DFT results

When a SrBaSi(110) slab (F-43m, No. 216) (film thickness 10.9 Å) is calculated with HSE06, the calculated band gap is 0.45 eV.
We ran PBEsol+D3(BJ) on a neutral missing H atom (site 3 of 5) in C6NH6Br3 (P21/m, No. 11) (32 atoms per supercell) and found that its net spin moment of the cell is 1 μB and its largest spin moment on one atom is 0.819 μB.
We ran rVV10 on a 2D form of Sn2TaSe6 (C2/m, No. 12) (2 layers thick) (remark: doubtful: the cells may differ in a second way, such as a distortion that only some of them made, so their differences needn't come from the stated change) and found that its cleavage energy is 0.37 J/m².
When Y substituting for Sc (site 3 of 3) in Sc5S6 (C2/m) (1 in 15) is calculated with GGA-PBEsol, the density of states within about 0.4 eV of the Fermi level is 0.375 states/eV per atom.
When Hf substituting for Ga (site 1 of 2) in GaSe (P-6m2) (1 in 16) is calculated with HSE06+D3(BJ) (remark: doubtful: a hybrid seldom loses a moment, so this one has probably kept a false state from its start), the calculated widest gap near the Fermi level is 1.482 eV, the calculated gap between filled and empty levels is 0.000 eV, the net spin moment of the cell is 0.000 μB and the largest spin moment on one atom is 0.000 μB. When undoped GaSe (P-6m2) is measured, the band gap is 1.94 eV (band-edge photoluminescence peak).
We ran GGA-PBEsol on a Ga dopant on a Pb site in PbAgCsF6 (P312, No. 149) (Ga doping level: 25%) (remark: doubtful: two programs disagree under PBEsol) and found that its net spin moment of the cell is 1 μB.
When the (11-20) surface of BaAgF6 (R-3m) (3.8 Å film) is calculated with BLYP, the surface energy is 0.23 J/m².
We ran LDA on a TlLi2Cl3(010) slab (Immm, No. 71) (film thickness 5.1 Å) and found that its ionization energy is 7.11 eV.